First-principles data

In the lab, IrSn2 (Fm-3m) at ambient pressure shows a volume of 21.22 Å³/atom (diffraction). IrSn<sub>2</sub> [Fm-3m] (under an applied pressure of 3 GPa) was studied in PW91, where its V/N equals 21.9 Å³ per atom.